First-principles data

Calculations on Ba₂Zn₂Pb (space group C2/c, no. 15) with PBEsol yield a min. optical phonon freq. at Γ (imag. as negative) of 38.50 cm⁻¹.
Calculations on rhombohedral BN (pressurized to 3 GPa) with B3LYP yield a theoretical VBM–CBM gap of 5.7 eV. As measured, BN (3-layer polytype, R3m) at ambient pressure has an optical gap of 5.95 eV (8 K, micro-photoluminescence).
Calculations on C₂₂H₁₀Cl₄N₂ (space group P1̄, no. 2) (pressurized to 1 GPa) with PBEsol+D3(BJ) (remark: doubtful) yield a harmonic mean of the directional hole effective masses of 2.074 m₀.
With HSE06, we obtain for Zn₂AgS₄ (space group Fd3̄m, no. 227) (constrained to the Co₂AgS₄ lattice) a theoretical VBM–CBM gap of 0.0 eV.
With WC, we obtain for La2CrCu3P4 (space group P-4m2) a cell volume per atom of 17 Å³/atom.
With PBEsol, we obtain for YFeB (space group P4/nmm, no. 129) a bulk elastic modulus of 70 GPa.
With PBEsol, we obtain for NaAg2ScCl6 (space group R3) a min. optical phonon freq. at Γ (imag. as negative) of 36.25 cm⁻¹, an average ε∞ of 3.887, a directionally averaged long-wavelength refractive index of 1.972 and an optical anisotropy Δn (ne − no) of -0.032.
With r2SCAN+D3(BJ), we obtain for V2CAs2 (space group R-3m) (remark: doubtful: the average over energy may be far from the value at the Fermi level itself, and can even change the other way) a density of electronic states g(E) within roughly 0.2 eV on either side of the Fermi level of 0.639 states/eV per atom.